Computed values

1. Ir$_{5}$Ga (P6$_{3}$/mcm, No. 193): DFT (r2SCAN) enthalpy of formation -0.04 eV atom⁻¹
2. Na$_{3}$TaBr$_{2}$F$_{6}$ (P-1, No. 2): r²SCAN+rVV10 enthalpy of formation -2.90 eV atom⁻¹
3. Rb2In2S5 (C2/c): r²SCAN+rVV10 enthalpy of formation -0.95 eV atom⁻¹
4. Li$_{2}$PtO$_{3}$ (C2/m, No. 12): DFT (r2SCAN) enthalpy of formation -1.50 eV atom⁻¹
5. PbCdI3 (P-31m): r²SCAN+rVV10 enthalpy of formation -0.54 eV atom⁻¹
6. Ba(OH)$_{2}$ (Cm, No. 8): r²SCAN+rVV10 enthalpy of formation -1.91 eV atom⁻¹ [observed: Ba(OH)2 (P21/c): formation enthalpy = -946.5 kJ/mol]
7. V8C7 (Fm-3m): r²SCAN+rVV10 enthalpy of formation -0.59 eV atom⁻¹
8. SrTiRh (P4/nmm, No. 129): DFT (r2SCAN) enthalpy of formation -0.46 eV atom⁻¹
9. Ba$_{2}$Bi$_{2}$O$_{5}$ (Pmn2$_{1}$, No. 31): r²SCAN+rVV10 enthalpy of formation -2.09 eV atom⁻¹
10. Cs3LuAs2 (Pccm): r²SCAN+rVV10 enthalpy of formation -0.88 eV atom⁻¹
11. SrLuPt$_{2}$ (Pm-3m, No. 221): DFT (r2SCAN) enthalpy of formation -1.07 eV atom⁻¹
12. Cs$_{2}$BeTiO$_{4}$ (F-43m, No. 216): DFT (r2SCAN) enthalpy of formation -2.66 eV atom⁻¹